First-principles data

4H-SiC (P63mc), -1.5% biaxial strain in the (10-10) plane, other dimensions held
functional: HSE06@PBE
calculated energy gap: 3.15 eV
measured: unstrained SiC (4H, P63mc): band gap = 3.26 eV (300 K)

HgScF4 (R-3m)
functional: DFT (PBEsol)
electronic DOS in a window of about ±0.2 eV centered on the Fermi energy: 0.157 states/eV per atom

ZrTiSe4 (P4/mmm)
functional: DFT (PBEsol)
electronic DOS in a window of about ±0.2 eV centered on the Fermi energy: 0.743 states/eV per atom
near-EF spin polarization: 69.31 %
highest spin moment of any atom: 0.425 μB

MnCo2Ni (Pmm2)
functional: DFT (PBE)
average volume per atom: 11.1 A^3/atom

ordered NiZnSb0.5As0.5 (P4mm), uniaxial [001] strain of -0.5%
functional: DFT (PBEsol)
frequency of the lowest Γ-point optical mode (negative values denote imaginary frequencies): 89.86 cm^-1

MnNiP (P-62m)
functional: rev-vdW-DF2
net magnetization: 0.76 μB/atom

MgZn5O6 (R3), under biaxial strain of -1% in the (0001) plane
functional: HSE06@PBE
calculated energy gap: 2.86 eV

IrIn2 (Fddd), under biaxial strain of -1.6% in the (010) plane
functional: DFT (PBE)
electronic DOS in a window of about ±0.4 eV centered on the Fermi energy: 0.529 states/eV per atom
strain energy: 6.483 meV per atom
average in-plane normal stress (+ tensile, − compressive): -3.175 GPa

Mn6SnGeC2 (P4/mmm), -3% biaxial strain in the (001) plane
functional: PET-OMat-S (machine-learned potential)
average volume per atom: 10.9 A^3/atom

cubic BaSnO3 (Pm-3m)
functional: DFT (PBEsol)
remark: doubtful
orientationally averaged effective hole mass (harmonic average): 0.965 m₀

TiTa2NbCo8 (R3m), uniaxial [0001] strain of +1.6%
functional: r2SCAN+rVV10
electronic DOS in a window of about ±0.4 eV centered on the Fermi energy: 1.088 states/eV per atom
near-EF spin polarization: 1.53 %
highest spin moment of any atom: 1.448 μB

BiSc2InN4 (P4/mmm), cell parameters taken from YSc2InN4
functional: DFT (PBEsol)
average distance from each atom to its closest neighbor: 2.314 Å
avg. NN distance at the Bi site (6 neighbors): 2.316 Å

hexagonal diamond Si (P63/mmc)
functional: GW (G0W0 from PBE)
calculated energy gap: 0.94 eV
measured: band gap = 1.2 eV (4-layer polytype, optical transmission)

ordered TiNCl0.5Br0.5 (Pmm2), under biaxial strain of +1.5% in the (001) plane
functional: GW (G0W0 from PBEsol)
calculated energy gap: 1.54 eV

Ag3SeS2 (P4/mmm)
functional: MACE-MPA-0 (machine-learned potential)
remark: without LO-TO splitting
highest-frequency Γ mode without LO–TO splitting: 182 cm^-1

Zr2Rh (I4/mcm), under biaxial strain of -0.75% in the (001) plane
functional: PET-OMat-S (machine-learned potential)
remark: without LO-TO splitting
highest-frequency Γ mode without LO–TO splitting: 206 cm^-1

RbLaAu4O8 (I-4), under biaxial strain of -1.2% in the (001) plane
functional: DFT (PBEsol)
average volume per atom: 14.1 A^3/atom

Ag3In4 (I4/mmm), -1.5% biaxial strain in the (001) plane
functional: DFT (LDA)
electronic DOS in a window of about ±0.2 eV centered on the Fermi energy: 0.319 states/eV per atom
strain energy: 2.617 meV per atom
average in-plane normal stress (+ tensile, − compressive): -1.488 GPa

MnFe3Pt2Pd2 (Pmmm), -2.4% uniaxial strain along [100]
functional: MACE-MPA-0 (machine-learned potential)
strain energy: 2.648 meV per atom
uniaxial stress (tension positive): -2.293 GPa

TiWO5 (Amm2), under biaxial strain of +1.5% in the (100) plane
functional: DFT (LDA)
electronic DOS in a window of about ±0.2 eV centered on the Fermi energy: 0.087 states/eV per atom
strain energy: 9.117 meV per atom
average in-plane normal stress (+ tensile, − compressive): 7.397 GPa

AgAlB4C4 (P2/m)
functional: DFT (PBE)
average volume per atom: 9.7 A^3/atom

ordered Sn0.5Si0.5C (P3m1)
functional: DFT (PBEsol)
average volume per atom: 13.9 A^3/atom

Na2AgBi3S6 (C2/m)
functional: DFT (PBE)
electron effective mass m*: 0.24 m₀

TiMoSe2Te2 (P-6m2), -0.8% biaxial strain in the (0001) plane
functional: vdW-DF
electronic DOS in a window of about ±0.2 eV centered on the Fermi energy: 0.535 states/eV per atom

LaGaO3 (I4/mcm), on the lattice of LaAlO3
functional: hybrid DFT (HSE06)
calculated energy gap: 5.01 eV
measured: unstrained LaGaO3 (orthorhombic perovskite, Pnma): band gap = 4.4 eV

Cu2FeSnS4 (Fmm2)
functional: DFT (r2SCAN)
average volume per atom: 19.8 A^3/atom
measured: Cu2FeSnS4 (P-42m): volume = 19.84 Å³/atom (diffraction)

InBAsSb (R3m), external pressure of 1 GPa
functional: DFT (PBEsol)
electronic DOS in a window of about ±0.2 eV centered on the Fermi energy: 0.344 states/eV per atom

CoPtNi2Si4 (Pm), +2% biaxial strain in the (001) plane
functional: DFT (r2SCAN)
average volume per atom: 12.9 A^3/atom

Cd2Hg2Se3Te (Pm), +4.5% shear strain between [100] and [001]
functional: DFT (r2SCAN)
remark: doubtful: the gap is so narrow that the bands may be crossed or inverted
calculated direct gap Eg,dir: 0.072 eV

BaSnO2 (P4mm)
functional: TASK
electron effective mass m*: 0.43 m₀

D022 TiAl3 (I4/mmm)
functional: PET-OMAD-S (machine-learned potential)
average volume per atom: 15.6 A^3/atom

Co2Mg11 (I-43m)
functional: LAK
calculated energy gap: 0.00 eV